DFT results

LDA gives ordered Hf₀.₂Zr₀.₈O₂ in I4/m (+1.5% biaxial strain in the (001) plane, other dimensions held) a calculated lowest direct band-gap energy E_dir of 3.358 eV. PBE0@PBE predicts that Bi₃SbSeTe₅ in Pm (-2.4% uniaxial strain along [100]) has a calculated lowest direct band-gap energy E_dir of 1.024 eV. LDA gives ordered InSe₀.₇₅S₀.₂₅ in P3m1 (+4.5% shear strain between [11-20] and [0001]) a calculated lowest direct band-gap energy E_dir of 0.266 eV. Measurements on InGa3N4 (alloy, P63mc) find a band gap of 2.55 eV (film, 105 nm, 295 K, optical transmission). GW (G0W0 from PBEsol) gives InGa3N4 in P3m1 a calculated lowest direct band-gap energy E_dir of 1.270 eV. r2SCAN predicts that ordered Sn₀.₅Ge₀.₅C₇ in P4̄m2 (+1% biaxial strain in the (001) plane, other dimensions held) has a calculated lowest direct band-gap energy E_dir of 1.966 eV. As measured, NbNO (P21/c) has an optical gap of 2.1 eV (at an unstated temperature, on a film). HSE06@PBE predicts that NbNO in I4₁md (+3% biaxial strain in the (001) plane, other dimensions held) has a calculated lowest direct band-gap energy E_dir of 2.772 eV. RPBE gives ordered In₀.₁₂₅Al₀.₈₇₅N in Cmmm a calculated lowest direct band-gap energy E_dir of 3.876 eV. HSEsol gives MgGeO2 in P4/nmm a calculated lowest direct band-gap energy E_dir of 3.037 eV. revPBE predicts that Sc2AlN3 in C2/m has a calculated lowest direct band-gap energy E_dir of 1.009 eV. r2SCAN predicts that TiZr₂SiO₈ in Cmm2 has a calculated lowest direct band-gap energy E_dir of 2.604 eV. HSE06@PBE predicts that La₂YAl₃O₉ (lanthanum yttrium aluminum oxide) in Cmmm has a calculated lowest direct band-gap energy E_dir of 5.287 eV. LDA predicts that GaCdInO₄ (gallium cadmium indium oxide) in R3m (at 7.5 GPa) has a calculated lowest direct band-gap energy E_dir of 0.723 eV. GW (G0W0 from PBE) predicts that Ga₂AlP₃ (gallium aluminum phosphide) in P3m1 (-1% uniaxial strain along [0001]) has a calculated lowest direct band-gap energy E_dir of 2.650 eV. In experiments on TiBaO3 (Pm-3m), the band gap is 3.41 eV (thermal gap from high-temperature equilibrium conductivity (above 600 C), conductivity minimum vs PO2). PBE0 predicts that cubic TiBaO₃ has a calculated lowest direct band-gap energy E_dir of 4.017 eV. PBE0@PBE predicts that GeBiSb₃S₇ in P3m1 (at 1 GPa) (remark: doubtful: the step to a band edge, which was taken from another method's bands, may not hold here) has a calculated lowest direct band-gap energy E_dir of 1.238 eV. B3PW91 gives ordered Sn₀.₁₂₅Si₀.₃₇₅Ge₀.₅ in P4̄3m (-2.25% biaxial strain in the (111) plane) a calculated lowest direct band-gap energy E_dir of 1.179 eV. r2SCAN gives Ga3Al2As4Sb in R3m (+1.6% biaxial strain in the (0001) plane) a calculated lowest direct band-gap energy E_dir of 0.319 eV. PBEsol predicts that Ti₃SiO₈ in P2/m (-1.2% biaxial strain in the (001) plane) has a calculated lowest direct band-gap energy E_dir of 1.511 eV. PBEsol0 gives ordered GeS₀.₂₅Se₀.₇₅ in Pm a calculated lowest direct band-gap energy E_dir of 2.192 eV. HSE06@PBE predicts that PbAs₂S₄ in Pnma (at 1.5 GPa) has a calculated lowest direct band-gap energy E_dir of 1.470 eV. r2SCAN predicts that ZrAlPbLaO₆ in F4̄3m has a calculated lowest direct band-gap energy E_dir of 3.683 eV. Experimentally, unstrained SiO2 (P42/mnm) has an optical gap of 8.75 eV (single crystal, 290 K, optical absorption threshold). PW91 predicts that SiO2 in P6222 (-3% biaxial strain in the (10-10) plane) has a calculated lowest direct band-gap energy E_dir of 6.111 eV. As measured, Ga2HgS4 (I-4) has a smallest direct gap of 2.84 eV (thiogallate, 300 K, optical). HSE06@PBE gives defect chalcopyrite Ga₂HgS₄ a calculated lowest direct band-gap energy E_dir of 2.620 eV. HSE06@PBE predicts that ordered Ge₀.₅Si₂.₅N₄ in R3̄m (+1.6% biaxial strain in the (0001) plane) has a calculated lowest direct band-gap energy E_dir of 3.393 eV.